Simulation summary

crystal	symmetry	system	method	theoretical band-gap energy [eV]	observed
W2MoS5Se	Cm	sheet, 2 layers	PBE+D3(BJ)	1.26	-
wurtzite indium(III) nitride	P6₃mc, No. 186	(101̄0) surface, thickness t = 12.3 Å	DFT-PBE	0.25	bulk InN (P63mc): band gap 0.69 eV
PbSbO2Br	I4mm	(100) surface, 5.9 Å film	HSE06@PBE	1.97	bulk PbSbO2Br (alloy, I4/mmm): band gap 2.67 eV (UV/Vis diffuse reflectance)
ZrTe	P-6m2	-	revPBE	0.00	-
stannic oxide	P3₂21, No. 154	(0001) surface, thickness t = 10.4 Å	DFT-PBEsol	1.71	bulk SnO2 (rutile, P42/mnm): band gap 3.6 eV (single crystal)
SnSSe	-	nanosheet	HSE03	1.50	-
AgAl	P6̄m2, No. 187	-	DFT-PBE	0.00	-
CsCl-type caesium iodide	-	(1 1 0) surface, thickness t = 9.6 Å	DFT-HSE06	4.31	bulk CsI (B2 (CsCl-type), Pm-3m): band gap 6.3 eV
Rb2PtC2	P-3m1	(11-20) surface, 5.5 Å film	HSE06@PBE	1.22	-
InGa₂As₃	Imm2, No. 44	(1 0 0) surface, thickness t = 4.1 Å	HSEsol	2.18	-
wurtzite cuprous iodide	P6₃mc, No. 186	(101̄0) surface, thickness t = 14.5 Å	DFT-HSE06	2.88	bulk CuI (γ, F-43m): band gap 3.1 eV (direct)
Föppl-structure dilithium peroxide	-	(112̄0) surface, thickness t = 7.9 Å	DFT-r2SCAN	2.44	bulk LiO (P63/mmc): optical gap 3.0 eV (powder, 295 K, UV/Vis diffuse reflectance)
ordered MoSe₁.₂₅S₀.₇₅	Cm, No. 8	nanosheet, number of layers: 1	HSE06@PBE	1.99	-
LaOBiTe₂	P4/nmm, No. 129	(1 1 0) surface, thickness t = 8.5 Å	DFT-HSE06	0.91	-
MgHgZnTe3	Imm2	(100) surface, 6.7 Å film	HSE06@PBE	2.03	-
CaYAsS	P4/mmm, No. 123	(1 1 0) surface, thickness t = 5.7 Å	DFT-PBEsol	0.69	-
lanthanum yttriate	P3m1, No. 156	(112̄0) surface, thickness t = 9.5 Å	HSE06@PBE	4.17	-
Sc₆TiAlN₈	Fm3̄m, No. 225	-	WC	0.00	-
Mg3Cd3S3TeSe2	P31m	-	DFT (LDA)	1.41	-
GeSb₂S₂Te₂	R3m, No. 160	nanosheet, number of layers: 1	DFT-HSE06	0.28	-
Al₃SbAs₂	P3m1, No. 156	(112̄0) surface, thickness t = 8.3 Å	DFT-r2SCAN	1.21	-
Nb₂W₃	Fmmm, No. 69	(0 1 0) surface, thickness t = 9.1 Å	DFT-PBE	0.00	-
ordered SnTe₁.₅Se₀.₅	Cm, No. 8	-	DFT-HSE06	0.00	-
Zn4S3Se	Cm	(010) surface, 7.8 Å film	r2SCAN+rVV10	2.73	-
AgRu	P6̄m2, No. 187	(112̄0) surface, thickness t = 8.1 Å	RPBE	0.00	-
ordered In₀.₅Al₀.₅Se	Cm, No. 8	-	DFT (LDA)	1.05	-
HfZrSe3S	-	sheet	DFT-PBEsol	0.36	-
Ag₃Pd	Pm3̄m, No. 221	(1 1 1) surface, thickness t = 7.1 Å	RPBE	0.00	-
B1 strontium sulphide	-	(1 1 0) surface, thickness t = 8.6 Å	PBE0@PBE	3.86	bulk SrS (Fm-3m): band gap 4.1 eV
LiSi₂N₃	Cmc2₁, No. 36	-	HSE06@PBE	6.53	optical gap 6.4 eV (the energy of exciton creation, at an unstated temperature, by diffuse reflectance)
InGaAlAs₃	Imm2, No. 44	-	HSEsol	1.24	-
Ti₂PtAu	P4/mmm, No. 123	(1 1 0) surface, thickness t = 6.0 Å	WC	0.00	-